{"compound": "(11-20) TaNbC surface", "space_group": "P3m1", "system": "6.2 Å thick", "method": "PET-OMAD-S (machine-learned potential)", "surface energy [J/m²]": 3.38}
{"compound": "Ta2AsP", "space_group": "Imm2", "system": "Hf substituting for Ta (next to 2 As and 4 P), 5.56% Hf", "method": "DFT-PBE", "density of states within about 0.4 eV of the Fermi level [states/eV per atom]": 0.225}
{"compound": "Cs2PdI6", "space_group": "Fm-3m", "system": "neutral Cs vacancy, 36-atom cell", "method": "HSE03", "largest spin moment on one atom [μB]": 0.041}
{"compound": "CoFe", "space_group": "P2/c", "experiment": "CoFe (Pm-3m): volume = 11.66 Å³/atom (diffraction)", "method": "PET-OMat-S (machine-learned potential)", "volume [Å³ per atom]": 11.4}
{"compound": "GeSiO4", "space_group": "P21/c", "system": "substitutional Sb impurity at the Si site, 16.7% Sb substitution", "method": "DFT-PBE", "lattice constant a [Å]": 5.279, "lattice constant b [Å]": 4.433, "lattice constant c [Å]": 5.277, "mean distance from the doped site to its 6 nearest neighbours [Å]": 2.041, "change in volume per atom [%]": 5.791}
{"compound": "CrAlB3", "space_group": "Cm", "system": "Ge substituting for B (site 2 of 3), 1 in 18", "method": "PW91", "density of states within about 0.4 eV of the Fermi level [states/eV per atom]": 0.262}
{"compound": "4H-SiC", "space_group": "P63mc", "system": "neutral C vacancy (site 2 of 2), 72-atom supercell", "experiment": "undoped SiC (4H, P63mc): band gap = 3.2 eV (300 K)", "method": "DFT-HSE06", "calculated widest gap near the Fermi level [eV]": 2.089, "calculated gap between filled and empty levels [eV]": 0.000}
{"compound": "Hf2ZrTiSi4", "space_group": "Pm", "method": "DFT-PBE", "density of states within about 0.4 eV of the Fermi level [states/eV per atom]": 0.322}
{"compound": "Sn3GeSi2N8", "space_group": "Pm", "method": "PET-OMat-S (machine-learned potential)", "bulk modulus [GPa]": 134}
{"compound": "(1 1 0) LiCaMg2 surface", "space_group": "P4/mmm", "system": "7.7 Å thick", "method": "DFT-PBEsol", "work function [eV]": 2.33}
{"compound": "CoNiSi4", "space_group": "R-3m", "system": "neutral Co vacancy, 24-atom supercell", "method": "DFT-PBE", "density of states within about 0.4 eV of the Fermi level [states/eV per atom]": 0.249}
{"compound": "(11-20) Li5Mg surface", "space_group": "P-6m2", "system": "4.6 Å thick", "method": "DFT-PBEsol", "surface energy [J/m²]": 0.58}
{"compound": "PtNi3Al4", "space_group": "P4/mmm", "system": "Cu substituting for Ni (site 1 of 2), 1 in 12", "method": "SevenNet-0 (machine-learned potential)", "substitution energy [eV]": 0.70}
{"compound": "CsScW2O8", "space_group": "P-3m1", "method": "MACE-MPA-0 (machine-learned potential)", "highest zone-centre vibration of the computed cell [cm⁻¹]": 949.7}
{"compound": "Rh", "system": "(110)-oriented film, approximately 8 Å thick, with Cu on the outermost Rh sites", "method": "DFT-PBEsol", "mean distance to the nearest neighbour [Å]": 2.565, "height between the outermost atoms [Å]": 6.380, "distance from a replaced site to the nearest atom of the rest of the film [Å]": 2.550}
{"compound": "(0 1 0) Al4P3As surface", "space_group": "Cm", "system": "7.9 Å thick", "method": "DFT-r2SCAN", "mean distance to the nearest neighbour [Å]": 2.340, "distance between the film's outermost nuclei [Å]": 6.477, "shortest distance between two atoms [Å]": 2.311}
{"compound": "MgP2O6", "space_group": "C2/m", "method": "DFT (LDA)", "hole mass (harmonic mean over directions) [m_e]": 1.927, "shear modulus (Hill average) [GPa]": 52.46, "Young's modulus (Hill average) [GPa]": 121.2, "highest zone-centre vibration of the computed cell [cm⁻¹]": 1242, "Poisson's ratio (Hill average)": 0.155, "longitudinal speed of sound in a polycrystal [km/s]": 6.410}
{"compound": "Ge3Si3N8", "space_group": "Pm", "system": "substitutional Ga impurity at the Si site (site 2 of 3), site fraction 1/6", "method": "DFT (LDA)", "lattice constant a [Å]": 7.837, "lattice constant b [Å]": 2.997, "lattice constant c [Å]": 7.894, "mean distance from the doped site to its 4 nearest neighbours [Å]": 1.855, "change in volume per atom [%]": 2.225}
{"compound": "cubic AlSb", "experiment": "volume = 28.86 Å³/atom (diffraction)", "method": "PET-OMat-S (machine-learned potential)", "volume [Å³ per atom]": 30.2}
{"compound": "B2 SiRu", "system": "neutral C at an interstitial site, 32-atom supercell", "method": "DFT-PBE", "remark": "doubtful", "density of states within about 0.4 eV of the Fermi level [states/eV per atom]": 0.277}
{"compound": "(10-10) wurtzite GaSb surface", "space_group": "P63mc", "system": "7.5 Å thick", "experiment": "GaSb (F-43m): ionisation energy = 4.76 eV", "method": "DFT-PBEsol", "ionization potential [eV]": 4.56}
{"compound": "cubic SrHfO3", "method": "DFT-PBE", "volume [Å³ per atom]": 14.2}
{"compound": "(11-20) CoCu3 surface", "space_group": "R-3m", "system": "3.7 Å thick", "method": "MEAM (force field)", "surface energy [J/m²]": 1.56}
{"compound": "Fe4Ni", "space_group": "Fmmm", "method": "DFT-PBE", "lattice constant a [Å]": 2.907, "lattice constant b [Å]": 3.979, "lattice constant c [Å]": 19.93, "density [g/cm³]": 8.129, "mean distance to the nearest neighbour [Å]": 2.455, "shortest distance between two atoms [Å]": 2.448}
{"compound": "Hf4Sn2SiGeO16", "space_group": "P-4m2", "method": "DFT-PBEsol", "remark": "doubtful: it includes the strain energy of another functional's geometry", "energy of mixing from Hf2SnSiO8 and Hf2SnGeO8 in the I-4m2 structure [meV/atom]": 1.366}
{"compound": "NbSi2C3", "space_group": "P3m1", "method": "MACE-MPA-0 (machine-learned potential)", "elastic constant C44 [GPa]": 84.21, "Poisson's ratio (Hill average)": 0.279, "longitudinal speed of sound in a polycrystal [km/s]": 8.411, "transverse speed of sound in a polycrystal [km/s]": 4.655, "elastic Debye temperature [K]": 677.2}
{"compound": "B2TaNbO8", "space_group": "I-4m2", "method": "SCAN", "hole mass (harmonic mean over directions) [m_e]": 1.838}
{"compound": "ScGa2AlO6", "space_group": "R3", "system": "neutral Ga vacancy (site 2 of 2), 40-atom supercell", "method": "DFT-PBEsol", "net spin moment of the cell [μB]": 2.999, "largest spin moment on one atom [μB]": 0.294}
{"compound": "Sb4Se3Te3", "space_group": "Pm", "system": "freestanding sheet, thickness of 2 layers", "method": "PBE+D3(BJ)", "ionization potential [eV]": 4.67}
{"compound": "(1 1 1) L12 AgPt3 surface", "system": "4.5 Å thick", "method": "WC", "remark": "doubtful: it includes the strain energy of another functional's geometry", "surface energy [J/m²]": 1.57}
{"compound": "(0 0 1) PtPdGeSi surface", "space_group": "P21/m", "system": "6.1 Å thick", "method": "DFT-PBEsol", "remark": "doubtful", "density of states within about 0.2 eV of the Fermi level [states/eV per atom]": 0.453}
{"compound": "Cd2ZnS2Se", "space_group": "I-4m2", "method": "MACE-MPA-0 (machine-learned potential)", "volume [Å³ per atom]": 25.2}